Task: estimate the r²SCAN+D3(BJ) result for Ag2As2SeS (space group Pc).
Answer: V/N 21 Å^3/atom

Task: estimate the rVV10 result for C₆H₆Cl₂N₂O (space group P-1, no. 2).
Answer: V/N 11 Å^3/atom

Task: estimate the PET-OMat-S (machine-learned potential) result for scandium indium sulfide (ScIn₃S₆) (space group R-3, no. 148) (+0.5% biaxial strain parallel to (10-10)).
Answer: V/N 23 Å^3/atom

Q: What does MACE-MPA-0 (machine-learned potential) give for Sn₃PtS₇Te (space group R3m, no. 160) (+1% uniaxial deformation along [0001])?
A: The V/N is 25 Å^3/atom.

Task: estimate the GGA-PBEsol result for intermetallic MoIrRu₃Ni₃ (space group P-4m2, no. 115).
Answer: V/N 13 Å^3/atom

Task: estimate the HSE06 hybrid DFT result for InSiP (space group R3m, no. 160).
Answer: V/N 24 Å^3/atom

Task: estimate the rev-vdW-DF2 result for titanium tin selenide (Ti₂SnSe₆) (space group P-31m, no. 162).
Answer: V/N 23 Å^3/atom

Task: estimate the PET-OMat-S (machine-learned potential) result for scandium indium gallium nitride (Sc₂In₂GaN₅) (space group R3m, no. 160) (at 5 GPa).
Answer: V/N 11 Å^3/atom

Q: What does r2SCAN meta-GGA give for Sr₄La₄Sb₃As (space group Amm2, no. 38)?
A: The V/N is 34 Å^3/atom.

Task: estimate the GGA-PBEsol result for barium scandium lithium telluride (BaScLiTe₃) (space group P2₁/m, no. 11).
Answer: V/N 30 Å^3/atom

Task: estimate the GGA-PBEsol result for intermetallic NiAuPd₃In (space group P-6m2, no. 187).
Answer: V/N 15 Å^3/atom

In experiments on TiNi3 (P63/mmc), the volume is 11.67 Å³/atom (diffraction).
Task: estimate the PET-OMat-S (machine-learned potential) result for intermetallic TiNi₃ (space group Pmmn, no. 59).
Answer: V/N 12 Å^3/atom

In the lab, CuI (F-43m) shows a volume of 27.74 Å³/atom (diffraction).
Q: What does LDA+U give for γ-CuI (space group F-43m, no. 216)?
A: The V/N is 26 Å^3/atom.

Task: estimate the MACE-MPA-0 (machine-learned potential) result for Pb₂AuO₂I (space group R-3m, no. 166).
Answer: V/N 26 Å^3/atom

Q: What does HSE06 hybrid DFT give for intermetallic Zr₃TiPd₁₂ (space group P-3m1, no. 164)?
A: The V/N is 16 Å^3/atom.

Q: What does WC give for calcium platinum gallium silicide (CaPt₂GaSi) (space group P4/nmm, no. 129)?
A: The V/N is 18 Å^3/atom.